DFT results

In the lab, CuAlSe2 (I-42d) shows a volume of 21.54 Å³/atom (diffraction). When chalcopyrite copper aluminium diselenide is calculated with CHGNet 0.3.0 (machine-learned potential), the mean atomic volume is 22.3 A^3/atom.